compound; symmetry; case; theory; remark; result; observed
W5Si3N; P63/mcm; (10-11) surface; r²SCAN; perhaps lowered by a distortion; specific surface energy 1.75 J m-2; -
Ta₂B; I4/mcm; -; r²SCAN; -; net magnetic moment μ 0.00 Bohr magnetons per atom; -
AgCd₂BS₄; Pmn2₁; -; at 0 K, r2SCAN; -; "largest linear electro-optic coefficient at constant strain 2.91 pm/V; max. n³r^S 45.0 pm/V; clamped n³r/ε in the optimal direction (ε parallel to the applied field) 4.68 pm/V"; -
kesterite-type Cu₂ZnGeS₄; -; -; r2SCAN+rVV10; -; "crystal density 4.46 g/cm³; decomposition energy ΔE_d (compound minus competing phases) -7 meV/atom; cohesive energy 3.86 eV/atom"; Cu2ZnGeS4 (orthorhombic, Pmn21): density = 4.35 g/cm³
ilmenite CdTiO3; R-3; -; HSE; without LO-TO splitting; top zone-centre optical mode 704 cm⁻¹; highest zone-centre phonon = 694 cm⁻¹ (powder, Raman spectroscopy)
HfZrO4; P-1; -; r²SCAN; -; E_f -3.80 eV/atom; -
BaCo2N2; I4/mcm; -; r²SCAN; -; incompressibility 89 GPa; -
pyrochlore Y₂Hf₂O₇; Fd3̄m; -; r²SCAN; -; ε_∞ (r2SCAN) 4.20; -
Mg₂GeSiP₄; I4̄; -; AMSET without the carriers' screening of phonons (r2SCAN's bands fitted to HSE06's, with spin-orbit coupling); -; "polar optical phonon (POP) fraction of intrinsic electron scattering at 900 K 91 %; AMSET peak σS² along the most favourable axis divided by σS² along the least favourable axis at equal n-type doping and 900 K 1.3; peak n-type thermoelectric power factor S²σ at 900 K along the most favorable axis, from AMSET 26.8 μW/(cm K²); electrical conductivity σ calculated with AMSET for 10¹⁹ cm⁻³ electron doping at 900 K 50 S/cm; μ_e (n = 10¹⁹ cm⁻³, 900 K, AMSET) 31 cm² V⁻¹ s⁻¹"; -
La2GeH2; I4/mmm; -; r²SCAN; -; "Λ at κ_cum/κ_L = 0.5 (r2SCAN phonon BTE, 300 K) 9.3 nm; proportion of heat-carrying phonon scattering due to four-phonon interactions in an r2SCAN BTE calculation at 300 K 9.3 %"; -
MgBe₂As₂; P3̄m1; -; r²SCAN; -; "crystal density 4.02 g/cm³; decomposition energy ΔE_d (compound minus competing phases) -55 meV/atom; cohesive energy 3.45 eV/atom"; -
Ta₃Te₄; P6₃/m; -; r²SCAN; -; electron-phonon resistivity at 300 K 253.2 μΩ cm; -